PET-OMAD-S (machine-learned potential) gives In4SbAs3 (P-43m) a volume per atom of 29.8 Å^3/atom.

DFT-PBEsol predicts that GaBP2 (P3m1) (remark: doubtful: the gap is so narrow that the bands may be inverted) has an electron effective mass m* of 0.32 m0.

DFT-PBEsol predicts that LiNCO (R3m) has an electron effective mass m* of 0.68 m0.

Measurements on Pb2SnSe3 (alloy, Fm-3m) find a band gap of 0.1 eV (film, doped, 2 K, infrared Landau-level magneto-spectroscopy). revPBE gives Pb2SnSe3 (I4/mmm) (remark: doubtful: the gap is so narrow that the bands may be crossed or inverted) a theoretical lowest direct bandgap of 0.029 eV.

DFT-PBEsol gives Al2SbP (P-4m2) (remark: doubtful) a c-axis phonon thermal conductivity κph at T = 300 K of 24.22 W/mK.

DFT-PBEsol gives WV2 (Fd-3m) (in the TaV2 lattice) a ⟨dNN⟩ of 2.635 angstrom and a ⟨d⟩ from the W site to its 16 NNs of 2.954 angstrom.

DFT-PBEsol predicts that In3NP2 (P3m1) has a volume per atom of 21.9 Å^3/atom.

DFT-r2SCAN predicts that Be (P63/mmc) (under uniaxial strain of +1.2% in the [0001] direction) has a density of states N(E) averaged over approximately EF ± 0.2 eV of 0.054 states/eV per atom, a direction-averaged ωp of 5.686 eV, a Drude ħω_p (ab-plane component) of 6.101 eV, an intraband plasma energy for polarisation parallel to the c axis of 4.749 eV, a directionally averaged resistivity–mean free path product of 20.41 10⁻¹⁶ Ω m² and a ρ0λ within the basal plane of 18.17 10⁻¹⁶ Ω m².

Experiment gives unstrained AlAs (zinc blende, F-43m) an electron mass of 0.71 m_e (density-of-states). MS2 predicts that AlAs ((111) biaxial strain, ε = +2%) has an electron effective mass m* of 0.33 m0.

When IrSn2 (Fm-3m) is measured, a = 6.34 Å (cF12). DFT-PBEsol gives IrSn2 (Fm-3m) a density ρ of 11.16 g/cm³, a ⟨dNN⟩ of 2.749 angstrom, a cell parameter a of 6.348 angstrom and a ⟨d⟩ from the Ir site to its 8 NNs of 2.749 angstrom.

DFT-PBEsol gives CuAu-I ordered InGaAs2 (P-4m2) a bulk modulus K of 61 GPa.

As measured, unstrained LiF (NaCl structure, Fm-3m) has a band gap of 13.6 eV. GW (G0W0 from LDA) predicts that LiF (Fm-3m) (-1% biaxial strain in the (111) plane) has a theoretical lowest direct bandgap of 14.21 eV.

optB88-vdW predicts that K3NaF4 (Pm-3m) (remark: doubtful: the cell and its end members may not have kept one structure) has a mixing enthalpy with respect to Fm-3m NaF and Fm-3m KF of 51.39 meV/atom.

Experiment gives BAs (F-43m) a bulk modulus of 148 GPa (cubic). DFT-PBEsol gives cubic BAs (F-43m) a bulk modulus K of 141 GPa.

PET-OMat-S (machine-learned potential) predicts that dolomite CaMgC2O6 (R-3) ((0001) biaxial strain, ε = -1%) has an energy difference ΔE with respect to the unstrained lattice of 1.411 meV/atom and an average in-plane stress (tensile positive) of -2.025 GPa.

DFT-PBEsol gives TaWN (P4/nmm) a volume per atom of 12.3 Å^3/atom.